First-principles data

rhombohedral nickel subsulfide; MACE-MPA-0 (a learned potential that was trained on PBE), at its own relaxed structure and not DFT's; volume per atom: 13.4 Å³ per atom; vs experiment: volume = 13.50 Å³/atom (diffraction)